DFT results

PBEsol predicts that BeCdSSe [R3m] has a volume of 20.7 Å³ per atom.

PBEsol gives TiW [P21/m] a volume of 15.7 Å³ per atom.

PBEsol gives AlGaAs$_{2}$ [P3m1] a volume of 23.0 Å³ per atom.

PET-OMAD-S (machine-learned potential) predicts that K2Pb7 [P-3m1] (remark: doubtful: it relaxed to a cell whose proportions differ from the given one's by over 8%) has a volume of 34.4 Å³ per atom.

PET-MAD-S 1.6 (machine-learned potential) predicts that Pb$_{3}$C$_{2}$Ge [P3m1] has a volume of 23.0 Å³ per atom.

PBEsol predicts that KAg2SbTe4 [I-42m] has a volume of 34.9 Å³ per atom.

optB88-vdW predicts that In$_{2}$AsSb [P3m1] has a volume of 33.4 Å³ per atom.

SevenNet-l3i5 (machine-learned potential) predicts that PtNiSn$_{2}$ [Pnnm] has a volume of 19.3 Å³ per atom.

PBE gives orthorhombic CaCl$_{2}$ [Pnnm] a volume of 29.0 Å³ per atom. Experimentally, CaCl2 (Pnnm) has a volume of 28.09 Å³/atom (diffraction).

PET-OMat-S (machine-learned potential) predicts that FeNi$_{6}$ [C2/m] has a volume of 10.9 Å³ per atom.

PBE gives Si$_{4}$Sn$_{3}$Ge [Pm$\bar{3}$m] a volume of 21.6 Å³ per atom.

PET-OMat-S (machine-learned potential) gives InB$_{2}$Al$_{3}$N$_{6}$ [P1] a volume of 10.2 Å³ per atom.

Stillinger-Weber (force field) predicts that Cd$_{3}$ZnTe$_{4}$ [Amm2] has a volume of 32.5 Å³ per atom.

PBEsol predicts that Cd$_{2}$As$_{3}$P [C2] has a volume of 23.9 Å³ per atom.

PET-OMat-S+D3(BJ) (machine-learned potential) gives Al$_{2}$Ga$_{3}$P$_{5}$ [I$\bar{4}$m2] a volume of 20.2 Å³ per atom.

PBE+D3(BJ) gives BiSb$_{3}$Te$_{6}$ [Pm] a volume of 32.0 Å³ per atom.

LDA predicts that SnSi$_{2}$CGe$_{2}$ [Imm2] has a volume of 18.6 Å³ per atom.

PET-OMat-S (machine-learned potential) predicts that Zr$_{4}$CN$_{3}$ [C2/m] has a volume of 12.4 Å³ per atom.

PET-OMat-S (machine-learned potential) gives Hf$_{2}$ZrTiO$_{8}$ [I$\bar{4}$2m] a volume of 11.2 Å³ per atom.

r2SCAN predicts that ScGa$_{2}$Al$_{3}$N$_{6}$ [P1] has a volume of 11.4 Å³ per atom.

LDA gives Na2AgIn3S6 [C2/m] a volume of 19.6 Å³ per atom.

PBEsol predicts that WMo$_{6}$ [R$\bar{3}$] has a volume of 15.4 Å³ per atom.

PET-OMat-S (machine-learned potential) gives Ni$_{2}$InSb [Pmn2$_{1}$] (remark: doubtful: it relaxed to a cell whose proportions differ from the given one's by over 8%) a volume of 16.9 Å³ per atom.

r2SCAN gives In$_{2}$Al$_{2}$As$_{2}$PSb [Amm2] a volume of 26.4 Å³ per atom.